We ran r2SCAN+rVV10 on Mg(HF)2(BF4)2 (P21/c) and found that its atomic volume is 10.7 Å3/atom. We ran r2SCAN meta-GGA on pyrite-type MgO2 and found that its computed band gap is 4.69 eV. In the lab, MgO2 (Pa-3) shows an optical gap of 4.41 eV (nanostructure, UV-Vis absorption). We ran r2SCAN+U on Ag1 F6 Ni2 Rb1 (Fm-3m) and found that its computed band gap is 3.40 eV. We ran r2SCAN+U+rVV10 on I2 Mn1 (Pbcn) and found that its atomic volume is 33.0 Å3/atom. We ran PBEsol+DMFT at 600 K with a fixed double counting, paramagnetic on As1 Co2 Cs1 Te1 (I4mm) (double counting: fixed, kelvin: 600) and found that its charge gap of the paramagnetic DMFT solution is 0.0 eV, its mass enhancement m*/m from DFT+DMFT is 1.8, its DMFT Sommerfeld coefficient per mole of formula units is 22.5 mJ/(mol K²), its maximum single-axis long-lived local moment of the paramagnetic phase from DMFT is 0.6 μB and its maximum root-mean-square z component of the instantaneous local moment in DMFT is 1.59 μB. When Bi1 H1 Sr1 Zn1 (P3m1) is calculated with r2SCAN meta-GGA, the density is 6.69 g/cc and the cohesive energy Ec is 2.60 eV per atom. We ran r2SCAN+U+rVV10 on Cl6 Rb1 V1 W1 (Cm) and found that its magnetization M is 0.67 Bohr magnetons per atom. When Au1 Be1 Rb1 S2 (Cccm) is calculated with HSEsol, the formation enthalpy is -0.94 eV per atom. We ran DFT (PBE) on Ag3 Te2 Tl1 (Pmmn) and found that its atomic volume is 27.1 Å3/atom. When Cl3 Lu1 (P63/mmc) is calculated with r2SCAN meta-GGA, the density is 3.29 g/cc, the E_hull (compound itself excluded from the hull) is 76 meV atom⁻¹ and the cohesive energy Ec is 4.55 eV per atom. Experiment gives Cl3 Lu1 (C2/m) a density of 3.98 g/cm³ (given as specific gravity). When triclinic CuWO4 is calculated with r2SCAN meta-GGA, the density is 7.74 g/cc, the E_hull (compound itself excluded from the hull) is 4 meV atom⁻¹ and the cohesive energy Ec is 5.67 eV per atom. In experiments on CuWO4 (P-1), the density is 7.5 g/cm³ (298 K). We ran r2SCANh on Al1 Li3 S4 Zn1 (Pna21) and found that its computed band gap is 4.77 eV. When O1 Zn1 (Pnma) is calculated with DFT (PBE), the density is 4.79 g/cc, the E_hull (compound itself excluded from the hull) is 69 meV atom⁻¹ and the cohesive energy Ec is 3.47 eV per atom. Measurements on O1 Zn1 (P63mc) find a cohesive energy of 3.7735 eV per atom (atomisation enthalpy at 298 K). Measurements on O1 Zn1 (zincite, P63mc) find a density of 5.67 g/cm³. We ran r2SCAN+rVV10 on Br2 Pb1 (P-3m1) and found that its atomic volume is 35.1 Å3/atom. Experiment gives Br2 Pb1 (Pnma) a volume of 30.32 Å³/atom (diffraction). When Te3 Ti1 (Cmcm) is calculated with rev-vdW-DF2, the atomic volume is 26.1 Å3/atom. We ran r2SCAN meta-GGA on KLiMgSi (F-43m) and found that its magnetization M is 0.00 Bohr magnetons per atom. When Co1 Mg1 Si1 (P4122) (spin polarization neglected) is calculated with r2SCAN meta-GGA, the shear modulus G is 59 GPa and the modulus of elasticity is 153 GPa. We ran r2SCAN+rVV10 on PdRhTe2I2 (C2/m) and found that its density is 6.80 g/cc, its E_hull (compound itself excluded from the hull) is 19 meV atom⁻¹ and its cohesive energy Ec is 3.40 eV per atom. When Sb3 Zr5 (P63/mcm) is calculated with r2SCAN+rVV10, the formation enthalpy is -0.80 eV per atom. When K4MoO4 (P-1) is calculated with r2SCAN meta-GGA, the density is 3.03 g/cc and the cohesive energy Ec is 4.04 eV per atom. We ran r2SCAN meta-GGA on Nb1 O4 P1 (Cmcm) and found that its magnetization M is 0.00 Bohr magnetons per atom. We ran r2SCAN meta-GGA on Co2 Li1 Ni2 Y1 (Imm2) and found that its magnetization M is 0.60 Bohr magnetons per atom. When F5 Fe1 O1 Zr1 (Imma) is calculated with DFT (PBE), the maximum local moment m_max is 3.31 μB, the μ_0M_s is 0.00 T and the FM stabilisation energy against the most favourable competing order is -529 meV per magnetic atom. We ran r2SCAN+rVV10 on Ag2 Mn3 Te4 (I-42m) and found that its formation enthalpy is -0.36 eV per atom. We ran HSE06 hybrid DFT on As1 H5 Si1 (Cmc21) and found that its computed band gap is 5.18 eV. We ran r2SCAN+rVV10 on AcSn2Br7 (P21/m) and found that its formation enthalpy is -1.43 eV per atom. When TaNiP (P-62m) is calculated with r2SCAN meta-GGA, the density is 11.66 g/cc, the E_hull (compound itself excluded from the hull) is 73 meV atom⁻¹, the cohesive energy Ec is 6.07 eV per atom and the DOS at the Fermi level is 0.44 per eV per atom. When Fe3 Pd1 (P4/mbm) is calculated with r2SCAN meta-GGA, the formation enthalpy is 0.01 eV per atom. When Al1 O3 Sc1 (R3c) is calculated with HSE06 hybrid DFT, the computed minimum direct band gap is 6.80 eV. We ran r2SCAN meta-GGA on PdP2 (Pnma) and found that its magnetization M is 0.00 Bohr magnetons per atom. We ran r2SCAN meta-GGA on Mn1 Rb4 Se3 (P63/mmc) and found that its atomic volume is 44.6 Å3/atom. We ran r2SCAN meta-GGA on B1 F4 Li1 (I41/a) and found that its formation enthalpy is -3.14 eV per atom. Measurements on B1 F4 Li1 (P3121) find a formation enthalpy of -1843 kJ/mol (298.15 K, National Bureau of Standards critical evaluation of thermochemical measurements).